Calculated properties

Formula; Symmetry; Case; experimental value; Method; Remark; Result
GaS (gallium(II) sulfide); P-6m2; -; GaS (P63/mmc): smallest direct gap = 2.92 eV (modulated reflectance at room temperature); GW (G₀W₀@PBEsol); -; calculated minimum direct band gap 2.547 eV
GaScSi2O7; C2; -; -; DFT-PBEsol; -; volume 10.9 A^3/atom
ZnO (zinc oxide); Cmc21; -; ZnO (phase not stated): density = 5.68 g/cm³ (single crystal, hexagonal, class 6mm); DFT-PBEsol; -; "density ρ 5.697 g/cm3; mean distance to the closest neighbouring atom 1.973 angstrom; a-axis lattice constant 3.238 angstrom; lattice parameter b 5.607 angstrom; unit-cell parameter c 5.225 angstrom; ⟨d⟩ from the Zn site to its 4 NNs 1.975 angstrom"
WMo3O12; Pm; +2.4% uniaxial strain along [100]; -; DFT-PBEsol; -; CBM effective mass 1.13 m₀
LiInAuSn; F-43m; -; -; r2SCAN+rVV10; doubtful; avg. Fermi velocity v_F 9.174 10⁵ m/s
Pb3SSe2; Immm; -; -; DFT-PBE; -; "a-axis lattice constant 4.344 angstrom; lattice parameter b 6.156 angstrom; unit-cell parameter c 13.04 angstrom; density ρ 7.728 g/cm3; mean distance to the closest neighbouring atom 3.047 angstrom; d_min(S–first shell) 3.015 angstrom"
K2TaNbO6; Amm2; -; -; DFT-PBEsol; -; volume 12.7 A^3/atom
zinc-blende CdS; F-43m; +1% uniaxial strain along [111]; unstrained CdS (F-43m): volume = 24.81 Å³/atom (diffraction); SevenNet-l3i5 (machine-learned potential); -; volume 26.3 A^3/atom
InGaNAs; Pmm2; biaxially strained by -1% in the (100) plane; -; DFT-PBEsol; -; "first-shell N bond distance (max.) 2.212 angstrom; perpendicular strain ε_⊥ along the (100) normal 1.278 %"
LuGaAl2O6; R3; -; -; revPBE; -; directionally averaged hole effective mass (harmonic mean) 3.362 m₀
pyrochlore yttrium hafnate; Fd-3m; -; -; DFT-PBE; -; volume 13.2 A^3/atom
Pb2AlBiO6; Fm-3m; at 8 GPa; -; DFT-PBEsol; -; directionally averaged hole effective mass (harmonic mean) 0.769 m₀
NbMoSe2Te2; P-6m2; -; -; rev-vdW-DF2; -; volume 23.3 A^3/atom
magnesiochromite (magnesium chromite); -; -; a = 8.333 Å (picrochromite, spinel, 299 K, X-ray diffraction), density = 4.43 g/cm³; DFT-PBE; not the ground state; "a-axis lattice constant 8.425 angstrom; density ρ 4.271 g/cm3; mean distance to the closest neighbouring atom 2.001 angstrom"
SnGeS4; -; two-dimensional crystal, uniaxial ΔL/L_0 = -2% along the in-plane direction orthogonal to a shortest lattice vector; -; DFT-PBE; -; conduction band minimum below the vacuum level 5.62 eV
BaSnHfTiO6; F-43m; -; -; DFT-PBE; -; ΔH_f -2.78 eV/atom
TaW3; Pm-3n; -; -; EAM (force field); -; volume 16.7 A^3/atom
theta-Al2Cu; I4/mcm; -; -; revPBE; -; density of states N(E) averaged over approximately E_F ± 0.2 eV 0.337 states/eV per atom
Si5C3Ge2; R3m; sheared by +1.12% between the [0001] and [1-100] axes; -; PW91; -; density of states N(E) averaged over approximately E_F ± 0.2 eV 0.228 states/eV per atom
antiperovskite Ca3SnO; Pm-3m; +1.5% biaxial strain in the (001) plane, other dimensions held; -; MACE-MPA-0+D3(BJ) (machine-learned potential); -; lowest zone-center optical phonon frequency (negative if imaginary) 111.9 cm⁻¹
Pb2ScTaO6 (lead scandium tantalate); P4/mmm; -; -; MACE-MPA-0 (machine-learned potential); -; volume 13.8 A^3/atom
Cs4PbCl6; R-3c; -1.6% biaxial strain in the (11-20) plane; -; PET-OMAD-S (machine-learned potential); -; "elastic strain energy 1.553 meV/atom; mean in-plane stress σ_∥ (positive = tensile) -0.430 GPa"
Pb2SbVO6; Amm2; -; -; SCAN; -; "density of states N(E) averaged over approximately E_F ± 0.2 eV 0.245 states/eV per atom; spin polarization near the Fermi level 82.87 %; maximum local spin moment 1.573 μ_B"
tetragonal PbTiO3; P4mm; -; -; WC; doubtful: it includes the strain energy of another functional's geometry; relative energy vs. the Pm-3m polymorph -11.81 meV/atom